Computed values

formula & symmetry & case & method & remark & result & expt. \\
\hline
MoNbN$_2$ & P321 & - & MACE-MPA-0 (machine-learned potential) & - & arithmetic mean of the Voigt and Reuss shear moduli 40.21 GPa; polycrystalline Young's modulus (Hill) 115.7 GPa; stiffness matrix element C11 367.0 GPa; stiffness matrix element C12 341.0 GPa; stiffness matrix element C13 233.9 GPa; stiffness matrix element C33 476.9 GPa & - \\
Cs2WI6 & Fm-3m & - & DFT (PBE) & - & mean atomic volume 46 Å^3/atom & - \\
BaMg4Si3 & P4/mmm & - & r²SCAN+rVV10 & - & heat of formation -0.3 eV per atom & - \\
ordered In$_{0.75}$Al$_{0.25}$N & R3m & - & GFN1-xTB (tight binding) & - & arithmetic mean of the Voigt and Reuss shear moduli 32.32 GPa; polycrystalline Young's modulus (Hill) 85.45 GPa; stiffness matrix element C11 125.8 GPa; stiffness matrix element C12 58.29 GPa; stiffness matrix element C13 54.06 GPa; stiffness matrix element C33 135.1 GPa & - \\
Sc$_3$TiO$_6$ & P$\bar{6}$2m & - & WC & - & heat of formation -3.3 eV per atom & - \\
Ba3Fe2Ge4O14 & C2 & - & PBE+U & - & net magnetization 0.0 Bohr magnetons per atom & - \\
ordered Si$_{0.5}$Ge$_{0.125}$Sn$_{0.375}$ & Cm & biaxial ε$_∥$ = -3%, (001) plane & DFT (r2SCAN) & - & DOS within ~0.2 eV of E$_F$ 0.133 states/eV per atom; energy relative to the unstrained structure 19.06 meV per atom; mean in-plane stress σ$_∥$ (positive = tensile) -3.903 GPa & - \\
HfZrTi$_2$S$_8$ & Cmm2 & biaxial ε$_∥$ = -1%, (001) plane & DFT (PBEsol) & - & calculated band gap E$_g$ 0.0 eV & - \\
Co$_2$CeGeSi & I4mm & - & DFT (PBE) & - & crystallographic density D$_x$ 7.497 g/cm^3; ⟨d$_{NN}$⟩ 2.462 angstrom; length of lattice vector a 4.027 angstrom; cell parameter along the c axis 9.799 angstrom; mean distance between the cerium site and the 22 closest atoms 3.351 angstrom & - \\
CrMn$_3$O$_8$ & C2/m & - & DFT (PBE) & - & min. Cr–1NN distance 1.901 angstrom; maximum first-shell bond length around chromium 1.903 angstrom & - \\
Ba$_2$TiSnO$_6$ & Pmm2 & uniaxial strain ε = -1.6% along [001] & rigid-ion Morse (force field) & doubtful & energy relative to the unstrained structure 2.020 meV per atom; longitudinal stress in uniaxial tension (+) or compression (−) -3.058 GPa & - \\
SnC$_3$Si & R3m & at 8 GPa & MACE-MPA-0 (machine-learned potential) & - & mean atomic volume 11 Å^3/atom & - \\
δ-WN & P-6m2 & -0.8% uniaxial strain along [1-100] & AM05 & - & DOS within ~0.2 eV of E$_F$ 0.514 states/eV per atom; Fermi velocity averaged over the Fermi surface 7.065 10⁵ m/s & - \\
fluorite titania & - & - & SevenNet-l3i5 (machine-learned potential) & - & mean atomic volume 9 Å^3/atom & TiO2 (P42/mnm): volume 10.39 Å³/atom (300 K, diffraction) \\
FeB2 & P6/mmm & - & DFT (LDA) & - & net magnetization 0.2 Bohr magnetons per atom & - \\
Na$_4$AuCuP$_2$ & C2/m & biaxial ε$_∥$ = -1.5%, (100) plane & DFT (PBE) & - & effective mass of electrons 0.22 mₑ & - \\